Computed values

Q: What does PET-OMat-S (machine-learned potential) give for marcasite-type FeSe2 (-2% uniaxial deformation along [001])?
A: The volume is 16.4 Å³ per atom.
When unstrained FeSe2 (Pnnm) is measured, the volume is 16.51 Å³/atom (148 K, diffraction).

Task: estimate the DFT (PBEsol) result for ordered Ga0.5Al0.5P (space group P-4m2, No. 115) (under biaxial strain of +2% in the (001) plane).
Answer: volume 20.7 Å³ per atom

Q: What does rigid-ion Morse (force field) give for B1 SrO (under biaxial strain of -1% in the (111) plane)?
A: The volume is 16.9 Å³ per atom.
Measurements on unstrained SrO (Fm-3m) find a volume of 17.19 Å³/atom (298 K, diffraction).

Task: estimate the SCAN result for Pb2SnS2Se (space group I4/mmm, No. 139) (under biaxial strain of +1.5% in the (001) plane).
Answer: volume 27.2 Å³ per atom

Q: What does DFT (PBEsol) give for MoIr3 (space group P-6m2)?
A: The volume is 14.3 Å³ per atom.
Experiment gives MoIr3 (P63/mmc) a volume of 14.29 Å³/atom (diffraction).

Q: What does DFT (PBEsol) give for θ-TaN?
A: The volume is 10.7 Å³ per atom.
In the lab, it shows a volume of 10.78 Å³/atom (diffraction).

Task: estimate the MS2 result for Al.
Answer: volume 16.2 Å³ per atom
As measured, Al (Fm-3m) has a volume of 16.41 Å³/atom (diffraction).

Task: estimate the r2SCAN meta-GGA result for HfZr2N3 (space group I4/mmm, No. 139).
Answer: volume 11.9 Å³ per atom

Q: What does DFT (PBE) give for rhombohedral Al4C3 (at 20 GPa)?
A: The volume is 10.5 Å³ per atom.
In experiments on Al4C3 (R-3m) at ambient pressure, the volume is 11.42 Å³/atom (diffraction).

Q: What does rSCAN give for InN (under biaxial strain of -1.6% in the (0001) plane)?
A: The volume is 15.3 Å³ per atom.
In the lab, unstrained InN (P63mc) shows a volume of 15.39 Å³/atom (diffraction).

Q: What does r2SCAN meta-GGA give for zinc-blende SiGe (space group F-43m)?
A: The volume is 21.3 Å³ per atom.

Q: What does PET-OMAD-S (machine-learned potential) give for rock-salt BaSe (at 1.5 GPa)?
A: The volume is 34.1 Å³ per atom.
Experiment gives BaSe (Fm-3m) at ambient pressure a volume of 35.94 Å³/atom (diffraction).